MgZnO2 (P-4m2), at 3 GPa | r²SCAN | mean atomic volume 11.6 Å3/atom
BaSr3O4 (Pm-3m), +1% (001) biaxial strain | HISS | mean atomic volume 18.3 Å3/atom
NaAgPtF6 (P312) | optB88-vdW | mean atomic volume 14.9 Å3/atom
CaAgRhH6 (F-43m), -1.5% uniaxial strain parallel to [001] | vdW-DF2 | mean atomic volume 10.4 Å3/atom
NbZr5N6 (P4/mmm) | r²SCAN | mean atomic volume 11.8 Å3/atom
PtAg3 (Pm-3m) | vdW-DF2 | mean atomic volume 19.2 Å3/atom
V8Te3Se (I4mm) | HSE06+D3(BJ) | mean atomic volume 16.1 Å3/atom
monoclinic niobium(IV) telluride | optB86b-vdW | mean atomic volume 26.2 Å3/atom [experimental value: volume 26.20 Å³/atom (diffraction)]
zinc selenogallate (P-42m) | PET-OMAD-S (machine-learned potential) | mean atomic volume 23.4 Å3/atom
HfTa3Si2 (Fmm2) | HSE | mean atomic volume 16.5 Å3/atom
Sc3GeSe2 (Immm), +1.5% uniaxial strain parallel to [100] | TM | mean atomic volume 20.4 Å3/atom
Ga6As5Sb (Pmm2) | PET-OMat-S+D3(BJ) (machine-learned potential) | mean atomic volume 23.9 Å3/atom
BaMnSn (P4/nmm) | PET-OMat-S (machine-learned potential) | mean atomic volume 31.7 Å3/atom
Ge4Si (I4/mmm) | r²SCAN | mean atomic volume 18.8 Å3/atom
tetragonal PbTiO3 (P4mm) | r²SCAN | mean atomic volume 13.0 Å3/atom [experimental value: volume 12.62 Å³/atom (298 K, diffraction)]
NbMnFeSn (F-43m) | HSE | mean atomic volume 14.0 Å3/atom